Simulation summary

At the PET-OMat-S (machine-learned potential) level, Hf2TaGe2 (space group P4/mbm) shows a shear modulus (Hill average) of 86.76 GPa, a Young's modulus (Hill average) of 219.1 GPa, an elastic constant C11 of 275.6 GPa, an elastic constant C12 of 105.8 GPa, an elastic constant C13 of 105.8 GPa and an elastic constant C33 of 210.9 GPa. According to DFT-HSE06, Ir$_2$Ni intermetallic (space group No. 63) has a density of states within about 0.2 eV of the Fermi level of 0.666 states/eV per atom, a shear modulus (Hill average) of 173.6 GPa, a Young's modulus (Hill average) of 444.2 GPa, a Poisson's ratio (Hill average) of 0.279, a longitudinal speed of sound in a polycrystal of 5.462 km/s and a transverse speed of sound in a polycrystal of 3.023 km/s. At the DFT-HSE06 level, CuAu-ordered CuInS$_2$ (space group No. 115) (-0.8% biaxial strain in the (001) plane) shows a lattice constant a of 3.913 Å, a lattice constant c of 5.578 Å, a density of 4.715 g/cm³, a mean distance to the nearest neighbour of 2.370 Å, a shortest distance from S to its first shell of neighbours of 2.336 Å and a longest distance from S to its first shell of neighbours of 2.473 Å. In experiments on unstrained CuInS2 (chalcopyrite, I-42d), the density is 4.75 g/cm³. In experiments on unstrained CuInS2 (P-4m2), a = 3.932, c = 5.498 Å (single crystal, single-crystal X-ray diffraction). At the DFT-PBEsol level, Ti4CrAlN2 (space group P-6m2) shows a density of states within about 0.2 eV of the Fermi level of 0.672 states/eV per atom, a spin polarisation near the Fermi level of -2.09 % and a largest spin moment on one atom of 2.194 μB.